DFT results

Compound & Symmetry & System & experiment & Functional & Remark & Result \\
\hline
α-cristobalite silicon dioxide & P4₁2₁2, #92 & +4.5% shear strain between [001] and [110] & - & non-SCC DFTB (tight binding) & - & energy relative to the unstrained structure 6.060 meV atom⁻¹; tangential stress 3.196 GPa \\
Heusler MnCo₂Ge & - & +1% biaxial strain in the (111) plane & unstrained MnCo2Ge (Fm-3m): a = 5.749 Å & GGA-PBEsol & - & cell parameter a 5.680 Å; D_calc 8.898 g/cm³; avg. NN distance rNN 2.432 Å; shortest center-to-vertex distance in the Co coordination polyhedron 2.431 Å; longest Co bond length in the first coordination shell 2.469 Å; strain perpendicular to the (111) plane -0.591 % \\
BaPd₂As₂ & C2/m, #12 & at 3 GPa & - & GGA-PBEsol & doubtful & density of states N(E) averaged over approximately EF ± 0.2 eV 0.462 states/eV per atom \\
Y₂Pt₄ZnAl₃ & P4̄m2, #115 & - & - & SevenNet-0 (machine-learned potential) & - & B0 125 GPa \\
ordered Sn₀.₇₅Ge₀.₂₅Te & P2/c, #13 & - & - & HSE06 hybrid DFT & - & calculated bandgap 0.20 eV \\
ScNi₅ & P6/mmm, #191 & +4.5% shear strain between [1-100] and [11-20] & - & r2SCAN+rVV10 & - & density of states N(E) averaged over approximately EF ± 0.2 eV 0.728 states/eV per atom; spin polarization near EF -50.86 %; largest local magnetic moment (spin contribution) 0.475 μB \\
Ag₂CdSnSe₄ & Ama2, #40 & - & - & GGA-PBEsol & doubtful: it relaxed to a cell whose proportions differ from the given one's by over 8% & average volume per atom 27.3 Å^3/atom \\
LiNbCoAl & F-43m & -2.4% uniaxial strain along [110] & - & HSE06 hybrid DFT & - & optical absorption threshold at 10 per micron 1.767 eV; reflectivity at 589 nm 55.44 %; RI at 589 nm 6.414; extinction coefficient at 589 nm 1.617; RI at 193 nm 1.668; extinction coefficient at 193 nm 2.107 \\
WMoCo & P3m1, #156 & - & - & mBEEF & doubtful: it includes the strain energy of another functional's geometry & formation enthalpy 0.32 eV atom⁻¹ \\
Ni4CoAl5 & P4/mmm & - & - & SevenNet-0 (machine-learned potential) & - & lowest optical-branch frequency at the BZ center (negative for an imaginary mode) 73.91 cm^-1 \\
copper indium telluride (CuInTe₂) & I4̄2d, #122 & -2.25% uniaxial strain along [001] & - & r2SCAN meta-GGA & - & energy relative to the unstrained structure 1.804 meV atom⁻¹; stress along the uniaxial loading direction (positive for tension) -0.816 GPa \\
Cd₂BiSbO₆ & R3̄, #148 & on the lattice of Zn2BiSbO6 & - & evGW@r2SCAN & - & optical absorption threshold at 10 per micron 4.673 eV; reflectivity at 589 nm 12.32 %; RI at 589 nm 2.082; extinction coefficient at 589 nm 0.000; RI at 193 nm 2.471; extinction coefficient at 193 nm 0.570 \\
Cd2Zn4S5Te & P3 & -1.5% biaxial strain in the (0001) plane & - & r2SCAN meta-GGA & - & cell parameter a 6.841 Å; c-axis lattice parameter 6.600 Å; D_calc 4.806 g/cm³; avg. NN distance rNN 2.384 Å; shortest center-to-vertex distance in the Cd coordination polyhedron 2.523 Å; longest Cd bond length in the first coordination shell 2.790 Å \\
Ni₃PdPt₄Pb₄ & I4mm, #107 & -1.5% biaxial strain in the (100) plane & - & BLYP & - & density of states N(E) averaged over approximately EF ± 0.4 eV 0.764 states/eV per atom \\
Ru₃PtAl₄ & Pmmm, #47 & - & - & SevenNet-0 (machine-learned potential) & - & average volume per atom 13.7 Å^3/atom \\
KAg₂AsCl₆ & R3, #146 & on the lattice of KAg2SbCl6 & - & M06-HF & - & calculated direct band gap 9.175 eV \\
Ca₂AuO₂I & R3̄m, #166 & - & - & GGA-PBEsol & - & hole conductivity effective mass (directional harmonic mean) 0.536 mₑ; G_VRH 23.06 GPa; E_VRH 61.11 GPa; elastic constant C11 98.35 GPa; elastic constant C12 46.22 GPa \\
MoCr2Ge & Ama2 & - & - & DFT-LDA & doubtful: it includes the strain energy of another functional's geometry & formation enthalpy -0.13 eV atom⁻¹ \\
Mo₅Ag₂ & C2/m, #12 & on the lattice of Mo5Cu2 & - & r2SCAN meta-GGA & - & avg. NN distance rNN 2.585 Å; mean distance between the silver site and the 12 closest atoms 2.755 Å \\
FeCoCl₃I & P1, #1 & - & - & PET-OMat-S (machine-learned potential) & - & average volume per atom 32.8 Å^3/atom \\
ordered Cd₀.₆Hg₀.₄S₀.₂Se₀.₈ & R3m, #160 & - & - & Stillinger-Weber (force field) & - & B0 54 GPa \\
NpPSe & P4/nmm, #129 & - & - & GGA-PBEsol & - & average volume per atom 19.6 Å^3/atom \\
Cs₂Cu₂ZrTe₄ & P1, #1 & - & - & GGA-PBEsol & - & formation enthalpy -0.63 eV atom⁻¹ \\
TiCoNi₂Ge₂ & P4mm, #99 & - & - & r2SCAN meta-GGA & - & average volume per atom 13.3 Å^3/atom \\
Ti₄MoGa & P4/mcc, #124 & - & - & r2SCAN meta-GGA & - & average volume per atom 16.9 Å^3/atom \\
MnCo2Cu4Pt & Fmm2 & - & - & GGA-PBEsol & - & formation enthalpy 0.08 eV atom⁻¹ \\
PdAu₄Ag₃ & I4/mmm, #139 & +2.4% biaxial strain in the (001) plane & - & HSE06 hybrid DFT & - & average volume per atom 17.3 Å^3/atom \\
YPdHg & P6̄2m, #189 & - & - & GGA-PBEsol & - & average volume per atom 20.8 Å^3/atom \\
Ba2TlPCl2 & P-6m2 & - & - & HSE06@PBE & - & calculated direct band gap 1.279 eV \\
Ti₇W₅ & Cmmm, #65 & - & - & GGA-PBEsol & - & average volume per atom 15.9 Å^3/atom \\
C4H12I4N2 & P-1 & at 3 GPa & - & DFT-LDA & - & hole conductivity effective mass (directional harmonic mean) 1.176 mₑ \\
V₂ReS₆ & Cm, #8 & -1.5% uniaxial strain along [010] & - & HSE06+D3(BJ) & - & calculated bandgap 0.00 eV \\